First-principles data

Compound	Space group	Case	Method	Remark	Result	measured
orthorhombic KScTi2O6	Amm2	-	GGA-PBE	-	crystallographic density Dx 3.719 g/cm3; average nearest-neighbor distance 1.968 Å; cell length a 7.686 Å; unit-cell edge length b 5.498 Å; c 5.829 Å; mean bond length between the Ti site and its 6 nearest neighbours 2.004 Å	-
orthorhombic NbRu3O8	Cmmm	-	MACE-MPA-0 (machine-learned potential)	-	atomic volume 11.3 Å³ per atom	-
rhombohedral PtNiTe2	R3m	ε_biax = +1.5% in the (0001) plane	PBE+D3(BJ)	-	calculated bandgap energy 0.00 eV	-
monoclinic MgVAsO6	Cm	-	GGA-PBEsol	-	atomic volume 12.4 Å³ per atom	-
monoclinic ordered W0.5Mo0.5O3	P21/m	ε_biax = +3% in the (001) plane	rev-vdW-DF2	-	cell length a 3.956 Å; unit-cell edge length b 3.850 Å; c 13.62 Å; crystallographic density Dx 6.020 g/cm3; average nearest-neighbor distance 1.794 Å; shortest O nearest-neighbour distance 1.686 Å	-
KAsO2	Pbcm	-	PBE0@PBE	-	calculated bandgap energy 5.79 eV	-
tetragonal ordered Hf0.25Zr0.75O2	P-4m2	ε_biax = +2.25% in the (100) plane	GGA-PBE	-	energy difference ΔE with respect to the unstrained lattice 7.508 meV atom⁻¹; direction-averaged in-plane stress σip (positive for tension) 4.581 GPa	-
cubic HfFe2	Fd-3m	-	GGA-PBEsol	-	magnetic moment per atom 1.02 μB per atom	saturation moment per atom 1.12 μB (4.2 K, saturation magnetization)
cubic perovskite CsCaF3	-	-	GGA-PBE	-	crystallographic density Dx 3.966 g/cm3; average nearest-neighbor distance 2.482 Å; cell length a 4.583 Å; mean bond length between the Ca site and its 6 nearest neighbours 2.292 Å	a = 4.552 Å (perovskite)
TaNb2N3	C2/m	-	GGA-PBEsol	-	E_f -1.18 eV atom⁻¹	-
orthorhombic W2Co	Fmmm	-	PET-OMat-S (machine-learned potential)	-	E_f 0.09 eV atom⁻¹	-
TiIr3O8	P2/m	+2% uniaxial strain along [001]	vdW-DF2	-	atomic volume 11.6 Å³ per atom	-
monoclinic Ga2Al2As3Bi	Pm	+1% [100] uniaxial strain	RPBE	-	energy difference ΔE with respect to the unstrained lattice 0.697 meV atom⁻¹; uniaxial stress (+ tensile, − compressive) 0.826 GPa	-
rhombohedral LaBiAl2O6	R32	ε_biax = -1.5% in the (0001) plane	GGA-PBE	-	energy difference ΔE with respect to the unstrained lattice 6.894 meV atom⁻¹; direction-averaged in-plane stress σip (positive for tension) -6.523 GPa	-
orthorhombic In2NP	Pmc21	-2% [100] uniaxial strain	GGA-PBEsol	-	min. optical phonon freq. at Γ (imag. as negative) 58.55 1/cm	-
alpha-BeSO4	-	-3% [110] uniaxial strain	GW (G0W0@PBEsol)	-	calculated minimum direct band gap 10.59 eV	-
tetragonal ordered Ge0.5Si2.5N4	I-4	-	r²SCAN	-	electron effective mass m* 0.67 m₀	-
tetragonal MoGeSi	I4mm	-0.75% [001] uniaxial strain	MACE-MPA-0 (machine-learned potential)	-	atomic volume 14.4 Å³ per atom	-
cubic PtCu3	Pm-3m	-	GGA-PBE	-	atomic volume 12.9 Å³ per atom	-
orthorhombic GaAlB2As4	Pmm2	-	r²SCAN	doubtful	mean density of states in a window of roughly ±0.2 eV centred on EF 0.350 states/eV per atom	-
hexagonal Li8TiO6	P63cm	-	DFT-LDA	-	elastic stiffness constant C33 146.1 GPa; elastic stiffness constant C44 64.72 GPa; Poisson's ratio (Voigt–Reuss–Hill average) 0.240; polycrystalline longitudinal elastic wave velocity vl 7.980 km/s; transverse acoustic velocity vT in polycrystalline form 4.667 km/s; Debye temperature ΘD from the average sound velocity 741.8 K	-
rhombohedral BiSbSe2Te	R3m	-	DFT-LDA	-	elastic stiffness constant C33 60.74 GPa; elastic stiffness constant C44 39.61 GPa; Poisson's ratio (Voigt–Reuss–Hill average) 0.247	-
Sn2Ge2SeTe3	Pm	+1% biaxial strain in the (001) plane, other dimensions held	PBE0@PBE	-	calculated minimum direct band gap 1.545 eV	-
orthorhombic InGaAsP	Pmm2	-	HSE	-	calculated minimum direct band gap 1.157 eV	-